DFT results

With MACE-MPA-0 (machine-learned potential), we obtain for Bi on the Ge site ($\mathrm{Bi_{Ge}}$) in tetragonal AsGe$_2$Ni$_9$ in P4/mmm (1 in 8) an energy of substitution of 1.92 eV. With DFT (r2SCAN), we obtain for orthorhombic BaCa$_2$OSb$_2$Sr in Imm2 a m$_h$* (harmonic average over directions) of 0.285 mₑ, an arithmetic mean of the Voigt and Reuss shear moduli of 24.94 GPa, a VRH-averaged elastic modulus E of 61.41 GPa, a ΔE$_{mix}$ vs. I4mm BaSr$_3$Sb$_2$O and I4mm BaCa$_3$Sb$_2$O of 34.94 meV/atom, an isotropic Poisson ratio (VRH) of 0.231 and a longitudinal acoustic velocity (polycrystalline average) of 3.995 km/s. Calculations on a neutral Mo-on-Se antisite (site 8 of 8) in TaWMo2Se8 in Cm (24-atom cell) with GFN1-xTB (tight binding) yield a D(E) averaged from about 0.4 eV below to about 0.4 eV above E$_F$ of 0.147 states/eV per atom. With r²SCAN+SOC, we obtain for tetragonal MoP in I4$_1$md an atomic volume of 14.5 Å³/atom. In experiments on MoP (P-6m2), the volume is 14.35 Å³/atom (diffraction). Calculations on neutral B in an interstitial position ($\mathrm{B_{i}}$) in rhombohedral InSrZn$_2$ in R3m (32-atom cell, from the pure elements) with hybrid DFT (HSE06) (remark: doubtful: it includes the strain energy of another functional's geometry) yield an E$_{form}$ of 1.91 eV. Calculations on tetragonal Co$_2$LaP$_2$ in P4/nmm with DFT (PBEsol) yield a D(E) averaged from about 0.2 eV below to about 0.2 eV above E$_F$ of 0.609 states/eV per atom, a spin polarization near the Fermi level of 8.80 % and a maximum local spin moment of 0.574 Bohr magnetons. Experiment gives Co2LaP2 (tetragonal ThCr2Si2-type, I4/mmm) an ordered moment of 0.44 μB (for Co, neutron powder diffraction). Calculations on neutral antisite C on the Ge sublattice ($\mathrm{C_{Ge}}$) (site 5 of 6) in triclinic CGe$_6$Si$_5$Sn$_2$ in P1 (28-atom cell, from the pure elements) with hybrid DFT (HSE06) (remark: doubtful: it includes the strain energy of another functional's geometry) yield an E$_{form}$ of 2.15 eV. Calculations on PtTe in R-3m with rev-vdW-DF2 yield a D(E) averaged from about 0.4 eV below to about 0.4 eV above E$_F$ of 0.484 states/eV per atom. Calculations on hexagonal InMg$_2$Ni$_3$ in P6$_3$/mmc with DFT (r2SCAN) yield a lattice constant a of 5.101 Å and a c lattice constant of 7.941 Å. With hybrid DFT (HSE06), we obtain for Sr on the Na site ($\mathrm{Sr_{Na}}$) (site 1 of 2) in tetragonal NaSe$_2$ in I$\bar{4}$2d (1 in 16) a calculated maximum bandgap in the neighbourhood of the Fermi energy of 1.694 eV and a calculated energy of the lowest unoccupied state relative to the highest occupied state of 0.000 eV. Calculations on the (010) face of monoclinic Pb$_3$S$_2$Sn$_2$Te$_3$ in Cm (8.7 Å film) with DFT (PBEsol) yield an electron affinity χ of 3.79 eV. With DFT (PBEsol), we obtain for tetragonal Cu$_8$V in I4/mmm (remark: not the ground state) an enthalpy of formation of 0.12 eV/atom. Calculations on Li on the Sn site ($\mathrm{Li_{Sn}}$) in Cu3Au-type Pt$_3$Sn (1 in 8) with DFT (r2SCAN) yield a lattice constant a of 4.004 Å, a doped-site bond distance d$_{avg}$, averaged over the 12 nearest neighbours of 2.786 Å and a lattice volume change on a per-atom basis of -1.555 %. Calculations on NaInSe2 in R-3m with hybrid DFT (HSE06) yield a calculated maximum bandgap in the neighbourhood of the Fermi energy of 1.864 eV and a calculated energy of the lowest unoccupied state relative to the highest occupied state of 1.864 eV. With hybrid DFT (HSE06), we obtain for BaAgBiSe3 in P21/m a calculated electronic band gap of 1.51 eV. Calculations on Ge2STe in Pmc21 with hybrid DFT (HSE06) (remark: doubtful: the result may have an error that comes from the set-up or the analysis) yield an effective mass of electrons of 0.37 mₑ. With rVV10, we obtain for Hf2NbSnS8 in P2/m a D(E) averaged from about 0.4 eV below to about 0.4 eV above E$_F$ of 0.286 states/eV per atom. Calculations on tetragonal LaO$_8$ScV$_2$ in I$\bar{4}$m2 with DFT (PBEsol) yield a transverse sound velocity v$_t$ of the polycrystalline aggregate of 3.121 km/s and a θ$_D$ from the mean sound velocity of 441.3 K. Calculations on Pb substituting for In in InGaSe2 in Pmn21 (25% Pb) with DFT (PBEsol) yield a lattice constant a of 3.996 Å, a lattice constant b of 4.305 Å, a c lattice constant of 10.95 Å, a doped-site bond distance d$_{avg}$, averaged over the 4 nearest neighbours of 2.888 Å and a lattice volume change on a per-atom basis of -0.683 %. Calculations on Pt on the Ir site ($\mathrm{Pt_{Ir}}$) in tetragonal IrMgZn$_2$ in I4/mmm (1 in 9) with DFT (r2SCAN) yield a D(E) averaged from about 0.4 eV below to about 0.4 eV above E$_F$ of 0.320 states/eV per atom. With RS-DDH, we obtain for a neutral vacant Se site ($\mathrm{Vac_{Se}}$) (site 3 of 7) in monoclinic ordered In$_{0.625}$Ga$_{0.375}$Te$_{0.125}$Se$_{0.875}$ in Pm (32-atom cell) a calculated maximum bandgap in the neighbourhood of the Fermi energy of 1.106 eV and a calculated energy of the lowest unoccupied state relative to the highest occupied state of 1.106 eV. Calculations on tetragonal CuPt$_2$Ti in I4/mmm with MACE-MPA-0 (machine-learned potential) yield an enthalpy of formation of -0.77 eV/atom. With r²SCAN+D4, we obtain for the (010) face of monoclinic BaCs$_2$I$_4$ in C2/m (7.6 Å film) (remark: doubtful: it includes the strain energy of another functional's geometry) a surface energy γ of 0.26 J/m^2. With HSE03, we obtain for the (110) face of cubic GaMnNiRh in F$\bar{4}$3m (6.2 Å film) a work function φ of 4.36 eV.